Computed values

## ordered Cs1.5Rb0.5O (space group R-3m)
rVV10 results
calculated E_gap: 0.47 eV

## PdSeS (space group P2_1/c)
RPBE results
calculated E_gap: 0.00 eV
expt.: PdSeS (alloy, Pbca): band gap = 0.65 eV